{"compound": "Bi5SbSe3Te6", "space_group": "#8", "method": "HSE06+D3(BJ)", "theoretical min. direct gap [eV]": 0.673, "hole conductivity effective mass (directional harmonic mean) [m₀]": 0.246}
{"compound": "Be2MgP2", "space_group": "#164", "system": "(11-20) slab, 9.1 Å film", "method": "HSEsol", "theoretical min. direct gap [eV]": 1.772}
{"compound": "AsFSrZn", "system": "(100)-cut slab, about 8 Å thick, with Sb for the outermost As", "method": "HSE06", "theoretical min. direct gap [eV]": 1.278}
{"compound": "Pb3Sn2S4Se", "space_group": "I4mm", "system": "(100) surface, 6.2 Å film", "method": "HISS+SOC", "remark": "doubtful: the cells may differ in a second way, such as a distortion that only some of them made, so their differences needn't come from the stated change", "theoretical min. direct gap [eV]": 1.186}
{"compound": "In3Al2PSb4", "space_group": "R3m", "system": "(11-20) surface, 8.8 Å film", "method": "HSE12s", "theoretical min. direct gap [eV]": 1.598}
{"compound": "BaPo", "space_group": "Fm-3m", "system": "(110) surface, 5.0 Å film", "method": "HSE06", "theoretical min. direct gap [eV]": 2.689}
{"compound": "CdCu2S2SiTe2", "space_group": "#42", "system": "(110) slab, 14.4 Å film", "method": "HSEsol", "theoretical min. direct gap [eV]": 1.557}
{"compound": "Ba2PdPH", "space_group": "P21/m", "method": "GGA-PBEsol", "theoretical min. direct gap [eV]": 0.436}
{"compound": "AsBa2SbZn", "space_group": "#11", "system": "(010) slab, 11.5 Å film", "method": "HISS", "theoretical min. direct gap [eV]": 1.349}
{"compound": "BiSbSe2Te", "space_group": "#160", "method": "rev-vdW-DF2", "theoretical min. direct gap [eV]": 0.349, "experimental value": "BiSbSe2Te (alloy, R-3m): band gap = 0.26 eV (5 K, onset of infrared transmittance)"}
{"compound": "Cu2GeSe3", "space_group": "#36", "system": "(100) slab, 11.7 Å film", "method": "HSEsol", "theoretical min. direct gap [eV]": 1.329, "experimental value": "bulk Cu2GeSe3 (Imm2): band gap = 0.78 eV"}
{"compound": "S2Sc2Te", "space_group": "#71", "method": "rev-vdW-DF2", "theoretical min. direct gap [eV]": 1.221}
{"compound": "BaF4Mg", "space_group": "#36", "system": "(010) slab, 14.6 Å film", "method": "GGA-PBEsol", "theoretical min. direct gap [eV]": 6.681, "experimental value": "bulk BaF4Mg (Cmc21): optical gap = 9.5 eV (absorption onset from transmission and excitation spectra)"}
{"compound": "AsCdNa", "space_group": "#62", "system": "(010) slab, 8.9 Å film", "method": "MVS", "theoretical min. direct gap [eV]": 1.140}
{"compound": "AlNaPo2", "space_group": "#140", "system": "(101) slab, 10.7 Å film", "method": "HSE06", "theoretical min. direct gap [eV]": 1.981}
{"compound": "IrO6PoRb", "space_group": "#149", "system": "(11-20) slab, 5.5 Å film", "method": "r²SCAN", "theoretical min. direct gap [eV]": 0.295}